Computed values

According to revPBE, Ba2ZrSnO6 [P4/mmm] has a V/N of 15.1 Å^3/atom.
According to LDA, the (10-10) surface plane of MoVN2 [P-3m1, No. 164] (film thickness 9.6 Å) has a work function Φ of 4.72 eV.
According to PBEsol, silver indium sulfide (AgInS2) [P3m1, No. 156] has a V/N of 24.1 Å^3/atom. Experiment gives AgInS2 (R-3m) a volume of 19.76 Å³/atom (diffraction).
According to HSEsol, a 2D form of 1T-tin diselenide (5 ML) has a calculated bandgap of 1.09 eV. As measured, bulk SnSe2 (CdI2 type (C6), P-3m1) has a band gap of 1.0 eV (indirect).